* Sr2Sn in Pnma: optB88-vdW V/N 37 Å3/atom; vs experimental value: volume = 37.95 Å³/atom (diffraction)
* Bi<sub>2</sub>Te in P-3m1: r2SCAN+rVV10 formation enthalpy -0.2 eV per atom
* BiGaGe<sub>2</sub>Te<sub>6</sub> in R3: r2SCAN+rVV10 volumetric mass density 6.26 g/cc, signed distance to the hull of all other phases (positive above) 31 meV/atom, atomisation energy per atom 3.05 eV per atom
* HfZrSb (001) in Pnma: r²SCAN work function Φ 3.9 eV
* MgGa6Al5Nb3O24 in Cm, (010) surface: r²SCAN specific surface energy 1.6 J m⁻²
* Li<sub>2</sub>Cu<sub>9</sub>NiGa<sub>4</sub>S<sub>16</sub> in Pm: r²SCAN formation enthalpy -0.6 eV per atom
* Ag₂ZnGeS₄ in P-42m: r²SCAN V/N 21 Å3/atom
* ZnGaGeN<sub>3</sub> in C222<sub>1</sub>: r²SCAN formation enthalpy -0.4 eV per atom
* Ag<sub>4</sub>Cl in Cmcm: rev-vdW-DF2 net magnetization 0.0 Bohr magnetons per atom
* CoScI in F-43m: G0W0@r2SCAN inelastic lifetime τ of 2 eV electrons in the G0W0 approximation 3.2 fs, electron λ<sub>inel</sub> (2 eV, G₀W₀) 0.9 nm, electron λ<sub>inel</sub> (5 eV, G₀W₀) 0.5 nm, τ<sub>h</sub> at 2 eV (G₀W₀) 7.7 fs, inelastic scattering length of holes at 2 eV in the G0W0 approximation 0.9 nm
* MnCO₃ (manganese carbonate) in P2/c: HSE Λ<sub>50</sub> at 300 K (phonon BTE, HSE06) 10.7 nm, τ<sub>4ph</sub>⁻¹/τ<sub>tot</sub>⁻¹ for heat-carrying phonons at T = 300 K (HSE06, Boltzmann equation) 20.2 %
* RbSc2F7 in Cmmm: r²SCAN formation enthalpy -4.1 eV per atom
* AgScTe<sub>2</sub> in P3m1: HSE net magnetization 0.0 Bohr magnetons per atom
* Fe<sub>2</sub>CoNi<sub>3</sub>Pt<sub>3</sub> in C2: r²SCAN formation enthalpy -0.2 eV per atom
* In3GeO6 in R-3: r²SCAN compression modulus 160 GPa
* AgScO<sub>2</sub> in P6<sub>3</sub>/mmc, wavelength: 193: HSE refractive index n at 193 nm from the HSE06 band structure 1.87, birefringence at 193 nm from the HSE06 band structure 0.272